DFT results

We ran r²SCAN on Ge4 Nb1 Ni4 W3 (space group Pm) and found that its volume is 13.6 Å³/atom.

We ran r²SCAN on Cu1 Mg2 O6 Rh1 (space group R3) (uniaxially strained by +1% along [11-20]) and found that its volume is 10.0 Å³/atom.

We ran PET-MAD-S 1.6 (machine-learned potential) on Hf4TiMo (space group Amm2) (at 4 GPa) and found that its volume is 19.6 Å³/atom.

We ran r2SCAN+D3(BJ) on cadmium indium sulfide (space group R-3m) and found that its volume is 21.7 Å³/atom. Measurements on CdIn2S4 (Fd-3m) find a volume of 22.48 Å³/atom (diffraction).

We ran GGA-PBEsol on ordered Sn<sub>0.0625</sub>Ge<sub>0.8125</sub>Si<sub>0.125</sub> (space group P3m1) and found that its volume is 23.2 Å³/atom.

We ran PET-MAD-S 1.6 (machine-learned potential) on Al1 As1 B3 P3 (space group Pmm2) and found that its volume is 14.0 Å³/atom.

We ran HISS on TaP (space group Fm-3m) and found that its volume is 15.7 Å³/atom.

We ran r²SCAN on TaMoNiAl (space group F-43m) (+1.5% uniaxial strain along [001]) and found that its volume is 14.8 Å³/atom.

We ran PET-OMat-S (machine-learned potential) on Fe5 S8 V1 (space group Pm) and found that its volume is 15.8 Å³/atom.

When Sc4CPb2 (space group I4/mmm) is calculated with HSE06, the volume is 21.5 Å³/atom.

When Cd1 In1 Li1 Se1 Te2 (space group P1) (P1 configuration, 50% heteroatomic pairs) is calculated with GGA-PBEsol, the volume is 30.7 Å³/atom.

When Nb1 Se8 Sn2 Ti1 (space group P3m1) (-3% (0001) biaxial strain) is calculated with HSE06+D3(BJ), the volume is 21.5 Å³/atom.

When N1 O1 Sb1 (space group Cc) is calculated with AM05 (remark: doubtful: it relaxed to a cell whose proportions differ from the given one's by over 8%), the volume is 19.9 Å³/atom.

When C<sub>8</sub>H<sub>6</sub>N<sub>2</sub>S<sub>6</sub> (space group P2<sub>1</sub>/c) (under 2 GPa pressure) is calculated with r2SCAN+D3(BJ), the volume is 12.0 Å³/atom. As measured, C8H6N2S6 (P21/c) at ambient pressure has a volume of 13.60 Å³/atom (150 K, diffraction).

We ran PET-OMat-S (machine-learned potential) on HfFePd6 (space group P4/mmm) (-0.8% biaxial strain in the (001) plane) and found that its volume is 15.3 Å³/atom.

When As1 Cu3 S4 (space group P-43m) (+1% (111) biaxial strain) is calculated with PET-MAD-S 1.6 (machine-learned potential), the volume is 18.4 Å³/atom. In the lab, unstrained As1 Cu3 S4 (Pmn21) shows a volume of 18.46 Å³/atom (diffraction).

When SC16 gallium arsenide (uniaxially strained by -4.5% along [111]) is calculated with GFN1-xTB (tight binding), the volume is 21.7 Å³/atom. Experiment gives unstrained GaAs (F-43m) a volume of 22.59 Å³/atom (diffraction).

When C4 Cl3 Co1 O4 Si1 (space group R3) (uniaxially strained by -1.5% along [11-20]) is calculated with r2SCAN+D3(BJ), the volume is 18.7 Å³/atom.

When RbKH2I4 (space group I422) is calculated with SevenNet-l3i5+D3(BJ) (machine-learned potential), the volume is 34.6 Å³/atom.

When Al1 Co1 Ru1 Zr1 (space group F-43m) is calculated with TM, the volume is 14.4 Å³/atom.

When F6 In1 P1 (space group R-3) is calculated with SevenNet-l3i5 (machine-learned potential) (remark: doubtful), the volume is 15.7 Å³/atom.

When ordered Fe<sub>3</sub>Sn<sub>0.5</sub>Si<sub>0.5</sub> (space group P4/mmm) (spin-unpolarized) is calculated with r2SCAN-L, the volume is 11.5 Å³/atom.

We ran PET-OMat-S (machine-learned potential) on SnGe3C2 (space group P3m1) and found that its volume is 17.4 Å³/atom.

We ran r²SCAN on Al4 As1 B1 N4 (space group R3m) (under 1 GPa pressure) and found that its volume is 11.6 Å³/atom.